First-principles data

Compound  Space group  Case  Theory  Calculated lowest direct band-gap energy E_dir [eV]  measured
wurtzite SiGe  P63mc  (10-10) surface, 3.4 Å film, hydrogen-capped  PBE0@PBE  2.966  -
TlTaS3  Pnma, orthorhombic  (010) surface, 5.2 Å slab  DFT (PBEsol)  1.138  bulk TlTaS3 (Pnma): optical gap 0.78 eV (at an unstated temperature)
W2MoS5Se  Cm, monoclinic  -  HSEsol  2.119  -
AlGaN2  P3m1, trigonal  (11-20) surface, 7.9 Å slab  HSE06@PBE  3.288  -
skippenite (Bi2Se2Te)  R-3m, rhombohedral  sheet, N = 2 layers  LDA (VWN)  0.692  bulk Bi2Se2Te (alloy, R-3m): band gap 0.25 eV (ARPES at 10-80 K)
CuPt-ordered Ga2PAs  R3m  (11-20) surface, 4.0 Å film  PBE+D3(BJ)  1.920  GaP0.5As0.5 (alloy, F-43m): smallest direct gap 2.04 eV (polycrystal, 1e+17 carriers per cm³, 300 K, electroreflectance)
rock-salt rubidium chloride  Fm-3m, cubic  (001) surface, 9.8 Å slab  PBE+D3  4.814  bulk RbCl (Fm-3m): band gap 8.3 eV
Ge2Si3  C2/m, monoclinic  (001) surface, H-terminated 16.0 Å slab  DFT-LDA  1.002  -